Computed values

HSE06@PBE run on Se (P3121), +1.2% biaxial strain in the (0001) plane finished: theoretical smallest direct gap = 1.193 eV [experiment: unstrained Se (P3221): smallest direct gap 1.95 eV (at an unstated temperature)]
PET-OMat-S (machine-learned potential) run on C15 LaNi2 (Fd-3m) finished: volume = 16.5 Å³ per atom [experiment: volume 15.86 Å³/atom (diffraction)]